PBEsol run on ordered AlSe0.5S0.5, 2D form (remark: doubtful) finished: average nearest-neighbor distance = 2.384 Å
r²SCAN run on TaNbO5 (Pmc21) finished: formation energy from the elements = -2.93 eV per atom
PET-OMat-S (machine-learned potential) run on AuCu2Sn (Amm2), -1% biaxial strain in the (001) plane finished: volume = 16.4 Å^3/atom
PET-OMat-S (machine-learned potential) run on WAl2 (#225) finished: lowest zone-center optical phonon frequency (negative if imaginary) = 254.0 cm^-1
PBE run on beta-germanium(IV) nitride, +1.6% uniaxial strain along [0001] finished: unit cell dimension a = 8.097 Å, c-axis length = 3.161 Å, ρ_calc = 5.069 g/cm³, average nearest-neighbor distance = 1.855 Å, d_min(Ge–first shell) = 1.850 Å, d_max from Ge to its first coordination shell = 1.867 Å; vs measured: unstrained Ge3N4 (P63/m): a = 8.038, c = 3.074 Å (powder); unstrained Ge3N4 (phase not stated): density = 5.25 g/cm³ (300 K)
PBEsol run on MoTiCr2N4 (#10), on the lattice of HfTiCr2N4 finished: average nearest-neighbor distance = 2.088 Å, average distance from the Mo site to its 6 nearest neighbors = 2.161 Å
PBE run on ordered Mg0.2Cd0.8O (#160) finished: formation energy from the elements = -1.28 eV per atom
r²SCAN run on TiRuPt2Si8 (#10), at 4 GPa finished: volume = 15.3 Å^3/atom